Simulation summary

Task: estimate the DFT-PBEsol result for chalcopyrite CuBS<sub>2</sub> (remark: without LO-TO splitting).
Answer: highest-frequency Γ mode without LO–TO splitting 659 cm^-1

Task: estimate the DFT-PBEsol result for Cd<sub>2</sub>Pb<sub>2</sub>S<sub>3</sub>Te (Cm, no. 8) (-0.8% [010] uniaxial strain) (remark: doubtful: this method may have relaxed the cell to another structure than the given one).
Answer: computed bandgap energy 0.42 eV

Q: What does DFT (r2SCAN) give for GaZn<sub>2</sub>Au<sub>6</sub>Hf<sub>3</sub> (Immm, no. 71) (in the Hf<sub>3</sub>Rh<sub>6</sub>Zn<sub>2</sub>Ga lattice)?
A: The ⟨d<sub>NN</sub>⟩ is 2.686 Å and the mean distance between the gold site and the 8 closest atoms is 2.700 Å.

Task: estimate the DFT (r2SCAN) result for Sc<sub>2</sub>AgRbS<sub>4</sub> (P-6m2, no. 187) (remark: without LO-TO splitting).
Answer: highest-frequency Γ mode without LO–TO splitting 371 cm^-1

Task: estimate the PET-OMat-S (machine-learned potential) result for Hg<sub>4</sub>CdSe<sub>3</sub>Te<sub>2</sub> (Imm2, no. 44).
Answer: volume 33.1 Å3/atom

Task: estimate the PET-OMat-S (machine-learned potential) result for Cu<sub>2</sub>RuCa (R3m, no. 160).
Answer: lowest Γ-point phonon frequency excluding acoustic modes (imaginary reported as negative) 68.81 cm^-1

Q: What does vdW-DF-cx give for SnBe<sub>2</sub>SiAs<sub>4</sub> (I-4, no. 82) (+1.6% biaxial (110) strain at constant perpendicular cell length)?
A: The computed bandgap energy is 0.55 eV.

When unstrained ZnP2 (P43212) is measured, a = 5.066, c = 18.532 Å (diffraction). When unstrained ZnP2 (tetragonal, P41212) is measured, the density is 3.51 g/cm³.
Q: What does DFT (r2SCAN) give for alpha-ZnP2 (P43212) (+2% biaxial strain in the (001) plane)?
A: The unit-cell edge length a is 5.160 Å, the c lattice constant is 18.17 Å, the crystallographic density D<sub>x</sub> is 3.496 g/cm^3, the ⟨d<sub>NN</sub>⟩ is 2.242 Å, the minimum first-shell distance around P is 2.183 Å and the longest P–X distance (X = first-shell neighbor) is 2.425 Å.

Q: What does HSEsol give for Ga<sub>2</sub>InSc<sub>2</sub>N<sub>5</sub> (I4mm, no. 107)?
A: The electron band mass is 0.35 mₑ.

Q: What does r²SCAN+D3(BJ)-ATM+SOC give for Pt4Pd3In (I4/mmm)?
A: The mean density of states in a window of roughly ±0.2 eV centred on E<sub>F</sub> is 1.129 states/eV per atom.

Q: What does DFT-PBEsol give for SnMg<sub>2</sub>SiN<sub>4</sub> (I-4, no. 82)?
A: The electron band mass is 0.25 mₑ.

Task: estimate the DFT-PBEsol result for wurtzite ZnS (P6<sub>3</sub>mc, no. 186) (+1.5% [1-100] uniaxial strain).
Answer: ΔE vs. the undeformed cell 1.151 meV per atom and uniaxial stress (tension positive) 1.406 GPa

Task: estimate the MACE-MPA-0 (machine-learned potential) result for Sn<sub>2</sub>CdPbS<sub>4</sub> (P2/m, no. 10).
Answer: lowest Γ-point phonon frequency excluding acoustic modes (imaginary reported as negative) 24.99 cm^-1

Q: What does DFT (r2SCAN) give for BeTe (P4<sub>2</sub>/mnm, no. 136)?
A: The ε<sub>s</sub> is 7.9.

Q: What does MACE-MPA-0 (machine-learned potential) give for Ga3BP3Sb (Amm2)?
A: The arithmetic mean of the Voigt and Reuss shear moduli is 28.90 GPa, the Hill Young's modulus E<sub>H</sub> is 75.87 GPa, the Poisson's ratio (Voigt–Reuss–Hill average) is 0.312, the H<sub>V</sub> (empirical estimate) is 4.365 GPa, the polycrystalline P-wave velocity is 4.870 km s⁻¹ and the aggregate shear-wave velocity V<sub>S</sub> is 2.544 km s⁻¹.

Task: estimate the hybrid DFT (HSE06) result for Cd<sub>4</sub>ZnSSe<sub>4</sub> (Imm2, no. 44).
Answer: computed bandgap energy 1.66 eV

Task: estimate the PET-OMat-S (machine-learned potential) result for GaZn<sub>2</sub>Nb (P4/mmm, no. 123).
Answer: second-order elastic constant C<sub>44</sub> 79.34 GPa, Poisson's ratio (Voigt–Reuss–Hill average) 0.246, polycrystalline P-wave velocity 5.278 km s⁻¹, aggregate shear-wave velocity V<sub>S</sub> 3.064 km s⁻¹ and Debye temperature from elastic constants 406.4 K

Q: What does hybrid DFT (HSE06) give for BaSrIn (F-43m)?
A: The computed bandgap energy is 0.00 eV.

Task: estimate the DFT (LDA) result for CuMoNbZr (F-43m, no. 216).
Answer: mean density of states in a window of roughly ±0.2 eV centred on E<sub>F</sub> 0.839 states/eV per atom and average v<sub>F</sub> 3.890 10⁵ m/s

Q: What does DFT (LDA) give for Tl<sub>2</sub>Lu<sub>2</sub>SSe<sub>3</sub> (P3m1, no. 156)?
A: The computed bandgap energy is 0.55 eV.

Q: What does hybrid DFT (HSE06) give for AlTi<sub>4</sub>N<sub>2</sub>S (P-6m2, no. 187)?
A: The lowest Γ-point phonon frequency excluding acoustic modes (imaginary reported as negative) is 131.1 cm^-1.

Q: What does hybrid DFT (HSE06) give for CuLaBaO<sub>4</sub> (I4mm, no. 107) (remark: doubtful: it relaxed to a cell whose proportions differ from the given one's by over 8%)?
A: The volume is 14.1 Å3/atom.

Q: What does DSH give for ordered In<sub>0.25</sub>Al<sub>0.75</sub>As (P3m1, no. 156)?
A: The computed bandgap energy is 2.00 eV.

Q: What does DFT-PBEsol give for HfSnSi<sub>2</sub>O<sub>8</sub> (C2/m, no. 12)?
A: The aggregate shear-wave velocity V<sub>S</sub> is 4.460 km s⁻¹ and the Debye temperature from elastic constants is 685.7 K.